Q: What does r²SCAN give for Mg2ScCu3 (space group P4/mmm) (same cell size and shape as Mg2ScPd3) (remark: without LO-TO splitting)?
A: The top zone-centre optical mode is 268 cm⁻¹.

Task: estimate the GGA-PBEsol result for α-CdP2 (+1.2% biaxial strain parallel to (001)) (remark: without LO-TO splitting).
Answer: top zone-centre optical mode 455 cm⁻¹
When unstrained CdP2 (P43212) is measured, the highest zone-centre phonon is 465.7 cm⁻¹ (single crystal, infrared reflectance).

Task: estimate the PET-MAD-S 1.6 (machine-learned potential) result for RuIn2 (space group Fddd) (3 GPa) (remark: without LO-TO splitting).
Answer: top zone-centre optical mode 221 cm⁻¹

Task: estimate the HSE result for HgZn4SSe4 (space group R3m) (-0.5% biaxial strain parallel to (10-10)) (remark: without LO-TO splitting).
Answer: top zone-centre optical mode 318 cm⁻¹

Q: What does PET-OMat-S (machine-learned potential) give for Be2Cd2S3Te (space group R3m) (remark: without LO-TO splitting)?
A: The top zone-centre optical mode is 589 cm⁻¹.

Q: What does r2SCAN+D3(BJ) give for WMoS3Se (space group P3m1) ([0001] axis strained uniaxially by +2.4%) (remark: without LO-TO splitting)?
A: The top zone-centre optical mode is 467 cm⁻¹.

Task: estimate the HISS result for CaTiPt2Al (space group I-4m2) (remark: without LO-TO splitting).
Answer: top zone-centre optical mode 338 cm⁻¹

Task: estimate the HSE12 result for ScPtAgIn (space group F-43m) (remark: without LO-TO splitting).
Answer: top zone-centre optical mode 216 cm⁻¹

Task: estimate the r²SCAN result for Hf2Zr2O (space group P4/mmm) (remark: without LO-TO splitting).
Answer: top zone-centre optical mode 450 cm⁻¹

Task: estimate the PET-OMat-S (machine-learned potential) result for TiCo5 (space group Cmmm) (remark: without LO-TO splitting).
Answer: top zone-centre optical mode 265 cm⁻¹

Q: What does r²SCAN give for HgZn4SeTe4 (space group Cm) (+1.5% biaxial strain parallel to (001)) (remark: without LO-TO splitting)?
A: The top zone-centre optical mode is 202 cm⁻¹.

Q: What does HSE give for Pb2Cd2S3Te (space group Pm) (remark: without LO-TO splitting)?
A: The top zone-centre optical mode is 289 cm⁻¹.

Q: What does r²SCAN give for K2NiF6 (space group Fm-3m) (remark: without LO-TO splitting)?
A: The top zone-centre optical mode is 659 cm⁻¹.
When it is measured, the highest zone-centre phonon is 658 cm⁻¹ (nu3 Ni-F stretch).

Task: estimate the r²SCAN result for LaFeGe3 (space group I4mm) (remark: without LO-TO splitting).
Answer: top zone-centre optical mode 306 cm⁻¹

Task: estimate the PET-OMat-S (machine-learned potential) result for W3Rh5 (space group Amm2) (6 GPa) (remark: without LO-TO splitting).
Answer: top zone-centre optical mode 257 cm⁻¹

Q: What does r²SCAN give for Hg2CuTi-type Ti2CoGa (remark: doubtful; without LO-TO splitting)?
A: The top zone-centre optical mode is 285 cm⁻¹.

Q: What does r²SCAN give for Ti2PdCoZn2In2 (space group P-4m2) (remark: without LO-TO splitting)?
A: The top zone-centre optical mode is 269 cm⁻¹.

Q: What does DFT-LDA give for K2Li2SeTe (space group P4mm) ([110] axis strained uniaxially by -2.4%) (remark: without LO-TO splitting)?
A: The top zone-centre optical mode is 368 cm⁻¹.

Q: What does r²SCAN give for beta-BeO (-1.2% biaxial strain parallel to (100)) (remark: without LO-TO splitting)?
A: The top zone-centre optical mode is 1005 cm⁻¹.
In the lab, unstrained BeO (bromellite, P63mc) shows a highest zone-centre phonon of 1097 cm⁻¹ (Raman).

Q: What does r²SCAN give for Ga4PAs2Sb (space group P-42m) (remark: without LO-TO splitting)?
A: The top zone-centre optical mode is 328 cm⁻¹.

Task: estimate the GGA-PBEsol result for MgNbZnNi (space group F-43m) (remark: without LO-TO splitting).
Answer: top zone-centre optical mode 302 cm⁻¹

Q: What does r²SCAN give for In2Ga3N3As2 (space group R3m) (remark: without LO-TO splitting)?
A: The top zone-centre optical mode is 636 cm⁻¹.

Task: estimate the DFT-LDA result for SnBr2 (space group C2/m) ([100] axis strained uniaxially by -1.5%) (remark: without LO-TO splitting).
Answer: top zone-centre optical mode 161 cm⁻¹

Task: estimate the GFN1-xTB (tight binding) result for GeSi9C2 (space group Pmm2) (remark: without LO-TO splitting).
Answer: top zone-centre optical mode 513 cm⁻¹